compound	symmetry	method	result	experiment
Fr2Ba2AsP	P4mm, tetragonal	HSE	calculated smallest direct band-gap energy E_g,dir 1.31 eV	-
Rb2C3O3	P-62m, hexagonal	HSE	calculated smallest direct band-gap energy E_g,dir 3.99 eV	-
tetragonal Na3PS4	P-421c	r2SCAN+rVV10	calculated smallest direct band-gap energy E_g,dir 2.60 eV	band gap = 4.05 eV (powder, UV-vis diffuse reflectance)
LaBi2Te2I5	C2/m, monoclinic	HSE06+D3	calculated smallest direct band-gap energy E_g,dir 1.45 eV; theoretical density 6.53 g/cm^3; formation energy with respect to competing phases 59 meV/atom	-
CsAlSbBr7	Cm	r²SCAN	calculated smallest direct band-gap energy E_g,dir 3.63 eV	-
KClF2	R-3m, rhombohedral	HSE	calculated smallest direct band-gap energy E_g,dir 5.81 eV; theoretical density 2.52 g/cm^3; formation energy with respect to competing phases 49 meV/atom	-
In2SeS	R3m	HSE	calculated smallest direct band-gap energy E_g,dir 1.41 eV	-
Cs2Sn2O3	R3m, rhombohedral	r2SCAN+rVV10	calculated smallest direct band-gap energy E_g,dir 3.03 eV	-